Simulation summary

cubic MnGa$_{4}$ (No. 229) / DFT-r2SCAN / net magnetic moment μ: 0.0 Bohr magnetons per atom
monoclinic ordered Sn$_{0.5}$GeSi$_{1.5}$N$_{4}$ (No. 12) / GLLB-SC / conduction-band effective mass: 0.36 m0
Pd2Ni2SiGe3 (Pm) / SevenNet-0 (machine-learned potential) / lowest q = 0 optical phonon frequency ν$_{opt}$ (minus sign if imaginary): 67.00 cm-1
SrFeO2 (P4/mmm), spins alternating (001) planes / WC / net magnetic moment μ: 0.0 Bohr magnetons per atom
trigonal VSeTe (No. 164), fixed MoSeTe cell / TPSS / theoretical bandgap energy: 0.0 eV
TaNbCo6 (P4/mmm), +1.5% uniaxial strain along [001] / DFT-PBEsol / density of electronic states g(E) within roughly 0.2 eV on either side of the Fermi level: 1.012 states/eV per atom / E$_{strain}$: 2.292 meV atom⁻¹ / uniaxial normal stress (compression negative): 4.265 GPa
tetragonal Ba$_{3}$ZrSn$_{2}$O$_{9}$ (No. 123) / DFT-PBEsol / cell volume per atom: 14 Å³ per atom
NaLiTa2O4 (P-3m1), +1.6% biaxial strain in the (0001) plane / DFT-PBEsol / cell volume per atom: 10 Å³ per atom
CdCl$_{2}$, 2D form, uniaxial ΔL/L$_{0}$ = +2% along the in-plane direction orthogonal to a shortest lattice vector / DFT-PBE / lowest q = 0 optical phonon frequency ν$_{opt}$ (minus sign if imaginary): 112.8 cm-1
monoclinic ordered Pb$_{3}$Hg$_{0.5}$Zn$_{0.5}$S$_{4}$ (No. 10) / SevenNet-l3i5 (machine-learned potential) (remark: without LO-TO splitting) / highest-frequency Γ mode without LO–TO splitting: 412 cm-1
diamond-cubic Ge (Fd-3m) / rev-vdW-DF2 / cell volume per atom: 24 Å³ per atom; vs experiment: volume 22.64 Å³/atom (298 K, diffraction)
β-tridymite SiO2 (P63/mmc) / Vashishta (force field) / cell volume per atom: 17 Å³ per atom; vs experiment: volume 15.23 Å³/atom (diffraction)
Mn2Co2N (P4/mmm), +2% biaxial strain in the (110) plane / PET-OMat-S (machine-learned potential) / E$_{strain}$: 7.689 meV atom⁻¹ / average in-plane normal stress (+ tensile, − compressive): 5.536 GPa
Sc3Ga2N5 (I4/mmm) / PET-OMAD-S (machine-learned potential) / cell volume per atom: 11 Å³ per atom
monoclinic MgMn$_{2}$Ga$_{7}$Sn$_{2}$ (No. 15) / DFT-PBE / a-axis lattice constant: 9.463 Å / cell parameter along the b axis: 9.528 Å / cell parameter along the c axis: 9.777 Å / β angle of the conventional unit cell: 93.30 °
monoclinic RuCoSi$_{2}$ (No. 4) / DFT (LDA) / density of electronic states g(E) within roughly 0.2 eV on either side of the Fermi level: 0.794 states/eV per atom / largest atomic spin magnetic moment: 0.000 μB